Ti2ZnN (titanium zinc nitride) (space group P63/mmc), +2% biaxial strain in the (0001) plane by LDA => density of electronic states g(E) within roughly 0.2 eV on either side of the Fermi level 0.499 states/eV per atom
cubic perovskite rubidium calcium hydride, +1.6% biaxial strain in the (001) plane by PBEsol+D3(BJ) => volume per atom 17.6 A^3/atom; vs measured: unstrained RbCaH3 (Pm-3m): volume = 18.80 Å³/atom (diffraction)
IrPt4Al5 intermetallic (space group P4/mmm) by r²SCAN+rVV10 => volume per atom 14.1 A^3/atom
beta-InSe (space group P63/mmc), -2% biaxial strain in the (0001) plane by r²SCAN+D3(BJ) (remark: without LO-TO splitting) => highest optical phonon frequency at Γ 237 1/cm; vs measured: unstrained InSe (P63/mmc): highest zone-centre phonon = 227 cm⁻¹ (micro-Raman at room temperature)
rhenium(VI) fluoride (space group R-3) by r²SCAN+D3(BJ) => density of electronic states g(E) within roughly 0.2 eV on either side of the Fermi level 0.772 states/eV per atom, spin polarization P close to the Fermi level 100 %, max. atomic spin moment m_s 0.555 Bohr magnetons
CsBrF6 (space group R-3m) by GGA-PBEsol (remark: doubtful) => directionally averaged hole effective mass (harmonic mean) 6.318 m_0
C16H15 (space group P-1), at 0.5 GPa by non-SCC DFTB+LJ (tight binding) => theoretical minimum direct band gap 0.630 eV
Ti4FeCu3 (space group P4/mmm) by optB88-vdW => magnetic moment 0.24 Bohr magnetons per atom
Al6BAs7 (space group R3m), +1.5% biaxial strain in the (0001) plane by HSE => theoretical minimum direct band gap 1.005 eV, energy relative to the unstrained structure 5.293 meV atom⁻¹, mean in-plane stress σ_∥ (positive = tensile) 2.494 GPa
potassium cyanide (space group Cc) by GGA-PBEsol => d_min(N–first shell) 1.177 Å, longest N–X distance (X = first-shell neighbor) 1.177 Å
Y2SeO6 (space group I-42m), -1% biaxial strain in the (110) plane by GGA-PBEsol (remark: doubtful) => directionally averaged hole effective mass (harmonic mean) 1.841 m_0
WCo6Al5 (space group Cmmm), spins alternating (001) planes by GGA-PBEsol => density of electronic states g(E) within roughly 0.4 eV on either side of the Fermi level 0.753 states/eV per atom, max. atomic spin moment m_s 0.384 Bohr magnetons, ΔE vs. the FM-initialized calculation 17.96 meV per Co atom
CdHg4S5 (cadmium mercury sulfide) (space group I-4) by HSE => theoretical minimum direct band gap 0.718 eV
Co4P4Se3S (space group R3) by GW (G0W0 from PBEsol) => theoretical minimum direct band gap 1.670 eV
Ba4P2S (space group Fd-3m) by HSE => E_form -1.42 eV/atom
HgClI (space group P21/m) by r²SCAN50 => theoretical electronic band gap 5.18 eV
Pt2PdSe6 (space group P-31m), +0.75% shear strain between [11-20] and [1-100] by rev-vdW-DF2 => density of electronic states g(E) within roughly 0.2 eV on either side of the Fermi level 0.272 states/eV per atom, energy relative to the unstrained structure 0.186 meV atom⁻¹, shearing stress (τ) 0.385 GPa
L10 CoPt (space group P4/mmm) by HSE03 (remark: doubtful: the run may have ended in a false, metastable or unconverged electronic or spin state) => magnetic moment 1.29 Bohr magnetons per atom; vs measured: net moment = 1.2 μB/atom
PdCo2Pt5Ni2 intermetallic (space group P2/m), -2% uniaxial strain along [100] by LDA+SOC => density of electronic states g(E) within roughly 0.2 eV on either side of the Fermi level 1.363 states/eV per atom, max. atomic spin moment m_s 1.769 Bohr magnetons, largest single-atom μ_orb (magnitude) 0.079 Bohr magnetons
YPt2Ge2 (yttrium platinum germanide) (space group P4/nmm), at 3 GPa by HSE (remark: doubtful: the cell's symmetry or starting geometry may have kept it from a lower structure) => volume per atom 17.8 A^3/atom
Ag2IrCl6 (silver iridium chloride) (space group R-3) by LDA => bulk modulus B 33 GPa
CoCuO4 (cobalt copper oxide) (space group I41md) by MS0 (remark: doubtful: the run may have ended in a false, metastable or unconverged electronic or spin state) => magnetic moment 0.46 Bohr magnetons per atom
MnIrO4 (manganese iridium oxide) (space group P2/m) by MS-B86bl (remark: doubtful) => density of electronic states g(E) within roughly 0.2 eV on either side of the Fermi level 0.401 states/eV per atom, spin polarization P close to the Fermi level 58.26 %, max. atomic spin moment m_s 2.991 Bohr magnetons
BaTl2Se2O8 (space group R-3m) by GGA-PBEsol => volume per atom 16.7 A^3/atom